1. ordered PbSbO$_2$I$_{0.5}$Cl$_{0.5}$ (space group Amm2, orthorhombic): GGA-PBEsol V/N 20.1 Å³/atom
2. Al2Te3 (space group I41md): HSE V/N 35.9 Å³/atom
3. InSnCu$_2$ (space group P$\bar{3}$m1, trigonal), 4/4 SL: GGA-PBEsol heat of formation -0.02 eV per atom
4. Zr$_2$Mn$_2$GaGeC$_2$ (space group P3m1, trigonal), 2/2 SL: GGA-PBEsol V/N 13.4 Å³/atom
5. Nb$_4$C$_3$ (space group R$\bar{3}$m, rhombohedral): HSE12 V/N 12.2 Å³/atom
6. Cu3FeSe2S2 (space group Cmm2), 1 + 1 superlattice: r²SCAN V/N 20.0 Å³/atom
7. Po$_2$Bi$_2$S, two-dimensional crystal, parallel-stacked bilayer, Po on top of Po: r²SCAN+D3(BJ) calculated band gap E$_g$ 0.69 eV
8. MnCoFe$_2$ (space group P4/mmm, tetragonal), 1/1 SL: PET-OMat-S (machine-learned potential) V/N 11.3 Å³/atom
9. La2Pd4Sb2AsP (space group P-4m2), 1 + 1 superlattice: HSE calculated band gap E$_g$ 0.00 eV
10. HfFeIrAl (space group F$\bar{4}$3m, cubic): r²SCAN heat of formation -0.76 eV per atom
11. LaGaSe2 (space group Pmn21): r²SCAN CBM effective mass 0.66 m_e
12. YBiO$_4$ (space group C2/c, monoclinic): HSE V/N 13.1 Å³/atom
13. Cr$_2$Mn$_3$In (space group P4/mmm, tetragonal): r²SCAN heat of formation 0.42 eV per atom
14. La$_2$FeIrPd$_2$Sb$_4$ (space group P4mm, tetragonal), 1/1 SL: GGA-PBEsol near-Fermi-level density of states (DOS, window half-width ≈ 0.4 eV) 0.621 states/eV per atom
15. ordered Ba$_2$SbAs$_{0.5}$P$_{0.5}$Sn (space group Pm, monoclinic), 1/1 SL: r²SCAN heat of formation -0.99 eV per atom
16. HoCsSe$_2$ (space group R$\bar{3}$m, rhombohedral): r²SCAN net spin moment 1.00 Bohr magnetons per atom
17. Cs$_2$AuCuTe$_2$ (space group C2/m, monoclinic): HSE calculated band gap E$_g$ 2.40 eV
18. tetragonal molybdenum monoboride: AM05 (remark: doubtful: it includes the strain energy of another functional's geometry) heat of formation -0.59 eV per atom; vs experiment: formation enthalpy = -104 kJ/mol, or -0.538 eV per atom (at 298 K)
19. Ir$_2$Si (space group Pnma, orthorhombic): r²SCAN lattice parameter a 5.292 Å, lattice parameter b 3.992 Å, c-axis lattice parameter 7.681 Å, crystal density 16.89 g/cm³, average nearest-neighbour interatomic distance 2.427 Å, average nearest-neighbor distance around Si (CN = 7) 2.480 Å; vs experiment: density = 17.066 g/cm³ (X-ray)
20. BeCu$_2$SiSe$_2$S$_2$ (space group Amm2, orthorhombic), 3/3 SL: AM05 (remark: doubtful: it includes the strain energy of another functional's geometry) heat of formation -0.41 eV per atom
21. ZnSiSbAs (space group C2, monoclinic), 3/3 SL: HSE CBM effective mass 0.12 m_e
22. InAl2GaAs2Sb2 (space group P1): HSE crystal density 4.831 g/cm³, average nearest-neighbour interatomic distance 2.540 Å, lattice parameter a 6.015 Å, lattice parameter b 6.020 Å, c-axis lattice parameter 7.335 Å, average nearest-neighbor distance around As (CN = 4) 2.522 Å
23. Ti2TaMoCu2 (space group P2_1/m), superlattice with 2/2 periodicity: MS0 calculated band gap E$_g$ 0.00 eV
24. C15 ZrMn2 (space group Fd-3m): GGA-PBEsol V/N 13.8 Å³/atom